Computed values

| Compound | Symmetry | System | Theory | Remark | Result | experiment |
|---|---|---|---|---|---|---|
| CuAgZnGeS4 | I-4 | applied [110]–[001] shear of +3.38% | HSE | without LO-TO splitting | highest optical phonon frequency at Γ 381 cm-1 | - |
| SnO2 | I-4 | - | GGA-PBEsol | - | V/N 23 A^3/atom | SnO2 (P42/mnm): volume = 11.92 Å³/atom (diffraction) |
| Be5Cu | F-43m | - | GGA-PBEsol | - | direction-averaged ω_p 6.106 eV; bulk resistivity × MFP, directional mean 11.84 10⁻¹⁶ Ω m²; ν (Hill average) 0.106; aggregate compressional wave velocity V_P 9.522 km s⁻¹; isotropic aggregate V_S 6.320 km s⁻¹; Debye characteristic temperature from elastic data 1013 K | - |
| CoAl3 | Cmcm | - | HSE | - | bulk modulus 132 GPa | - |
| BaPbO3 | R3m | - | GGA-PBEsol | - | mass density 8.287 g/cc; average nearest-neighbour interatomic distance 2.314 Å; unit cell dimension a 6.060 Å; lattice constant c 7.420 Å; average Pb-site bond length (6 nearest neighbors) 2.142 Å | BaPbO3 (perovskite, Pm-3m): density = 8.3 g/cm³ |
| B2PAs | I-42d | uniaxial strain ε = -1.5% along [110] | r²SCAN | - | lowest zone-center optical phonon frequency (negative if imaginary) 224.3 cm-1; orientationally averaged electronic relative permittivity ε_r,∞ 9.112; directionally averaged long-wavelength refractive index 3.019 | - |
| W8Hg | I4/mmm | +3.6% uniaxial strain along [001] | HSE | - | mean density of states in a window of roughly ±0.2 eV centred on E_F 0.563 states/eV per atom; E_strain 21.41 meV atom⁻¹; uniaxial normal stress (compression negative) 11.58 GPa | - |
| Cs2MgH4 | I4/mmm | +0.8% uniaxial strain along [100] | GGA-PBEsol | - | computed E_gap 2.9 eV | - |
| MoF3 | R-3c | - | HSE | not the ground state | enthalpy of formation -2.5 eV/atom | - |
| TiAg3S4 | P-43m | - | mBEEF | - | enthalpy of formation -0.6 eV/atom | - |
| Mg4PdAu3Al2 | C2 | - | EAM (force field) | doubtful: it relaxed to a cell whose proportions differ from the given one's by over 8% | V/N 20 A^3/atom | - |
| Sn2Ge3S2Se3 | R3m | at 0.5 gigapascals | HSE | - | V/N 24 A^3/atom | - |